Nb5Pd4As4 (I4/m): calculated and measured properties

### Volume
| source | value | notes |
|---|---|---|
| r²SCAN | 16.18 Å³/atom | calculated |
| MACE-MPA-0 (machine-learned potential) | 16.02 Å³/atom | calculated |
| PBEsol | 15.8 Å³/atom | calculated |
| measured | 15.89 Å³/atom | diffraction |

### Lattice constant c
| source | value | notes |
|---|---|---|
| r²SCAN | 3.778 Å | calculated |
| measured | 3.787 Å | diffraction |

### Lattice constant a
| source | value | notes |
|---|---|---|
| r²SCAN | 10.55 Å | calculated |
| measured | 10.446 Å | diffraction |